Simulation summary

Crystal, Symmetry, System, measured, Theory, Remark, Result
beta-strontium disilicide, "I4₁/amd, no. 141", -, -, PET-OMAD-S (machine-learned potential), without LO-TO splitting, highest phonon wavenumber at q = 0 (without LO–TO splitting) 437 cm⁻¹
MoSb, "P6̄m2, no. 187", -, -, DFT (PBEsol), -, "C13 144.2 GPa; C33 297.4 GPa; C44 140.4 GPa; Poisson's ratio ν_H in the Hill approximation 0.282; polycrystalline longitudinal sound velocity 5.290 km s⁻¹; speed of sound (shear waves, polycrystal) 2.914 km s⁻¹"
rocksalt sodium fluoride, -, at 6 GPa, NaF (Fm-3m) at ambient pressure: highest zone-centre phonon = 250.5 cm⁻¹, PET-OMAD-S (machine-learned potential), without LO-TO splitting, highest phonon wavenumber at q = 0 (without LO–TO splitting) 300 cm⁻¹
thallium antimony ditelluride, "R3̄m, no. 166", -, -, DFT (PBEsol), without LO-TO splitting, highest phonon wavenumber at q = 0 (without LO–TO splitting) 134 cm⁻¹
gamma-TiAl, P4/mmm, -, "TiAl (γ, P4/mmm): bulk modulus = 111 GPa", DFT (PBEsol), -, compression modulus 121 GPa
ScAuSn, "P6₃/mmc, no. 194", -, ScAuSn (F-43m): volume = 22.04 Å³/atom (diffraction), DFT (PBEsol), -, V/N 20.1 A^3/atom
GaAlP2, P-4m2, "+2% biaxial strain in the (001) plane, other dimensions held", -, SevenNet-0 (machine-learned potential), -, strain energy per atom 8.643 meV per atom; average of the two in-plane principal stresses (tension taken as positive) 3.218 GPa
YTiN₂, "P4/mmm, no. 123", -, -, DFT (PBE), -, average DOS within approximately ±0.4 eV of the Fermi level 0.348 states/eV per atom
sphalerite (zinc monosulfide), -, at 7.5 GPa, ZnS (F-43m) at ambient pressure: volume = 19.09 Å³/atom (diffraction), DFT (PBE), -, V/N 18.5 A^3/atom
TaWN, "P3m1, no. 156", -, -, DFT (r2SCAN), -, average DOS within approximately ±0.2 eV of the Fermi level 0.573 states/eV per atom; average v_F 6.297 10⁵ m/s; Hill shear modulus 76.24 GPa; Hill Young's modulus E_H 211.8 GPa; C11 431.4 GPa; C12 207.6 GPa
ordered Mg₀.₇₅Cd₀.₂₅Se, "P4̄3m, no. 215", -, -, mBJ, -, directional harmonic mean hole mass ⟨1/m_h*⟩⁻¹ 0.613 m_0
AlCu, "P4/mmm, no. 123", -, AlCu (C2/m): volume = 14.03 Å³/atom (diffraction), DFT (PBE), -, V/N 13.4 A^3/atom
B2 IrAl, -, -1% biaxial strain in the (001) plane, -, DFT (r2SCAN), -, V/N 13.3 A^3/atom
face-centered cubic titanium, -, +0.8% biaxial strain in the (111) plane, unstrained Ti (P63/mmc): plasma energy = 2.52 eV (Drude fit by eye to infrared optical constants), DFT (PBE), -, average DOS within approximately ±0.2 eV of the Fermi level 1.748 states/eV per atom; average v_F 3.318 10⁵ m/s; direction-averaged Drude plasma frequency 5.665 eV; Drude plasma frequency for light polarized in the basal plane 5.678 eV; unscreened plasma frequency along c 5.639 eV; ρ × λ (directional average) 5.596 10⁻¹⁶ Ω m²
molybdenum monophosphide, "P6̄m2, no. 187", -, "density = 7.34 g/cm³, a = 3.222, c = 3.191 Å (hexagonal)", DFT (PBEsol), -, mass per unit volume 7.447 g cm⁻³; average nearest-neighbor distance 2.439 angstrom; unit-cell parameter a 3.208 angstrom; lattice parameter c 3.175 angstrom; average distance from the P site to its 6 nearest neighbors 2.439 angstrom
ordered Ge₀.₂₅Si₀.₇₅, "P3m1, no. 156", -0.8% biaxial strain in the (0001) plane, -, DFT (r2SCAN), -, "calculated direct gap E_g,dir 1.139 eV"
hcp rhenium, "P6₃/mmc, no. 194", -, -, AM05, doubtful, average v_F 5.177 10⁵ m/s
Hf2NbC2N, I4mm, -, -, PET-OMAD-S (machine-learned potential), -, compression modulus 251 GPa
rocksalt magnesium selenide, "Fm3̄m, no. 225", -, "formation enthalpy = -272 kJ/mol (NaCl type (B1), 298 K)", PET-OMAD-S (machine-learned potential), -, ΔE_f -1.27 eV atom⁻¹
TiWMoNi, "F4̄3m, no. 216", -, -, DFT (r2SCAN), -, calculated band gap 0.00 eV
D022 InPd₃, -, -, -, DFT (PBEsol), -, intrinsic resistivity at 300 K 4.6 μΩ·cm
lithium borocarbide, "P6₃/mmc, no. 194", +0.5% uniaxial strain along [1-100], -, DFT (PBEsol), -, calculated band gap 0.77 eV
BaAg2As2, I4/mmm, -, -, DFT (PBEsol), -, ρλ along the c-axis 16.98 10⁻¹⁶ Ω m²
K₄ClF₃, "Pm3̄m, no. 221", -, -, DFT (PBE), -, ΔE_f -2.45 eV atom⁻¹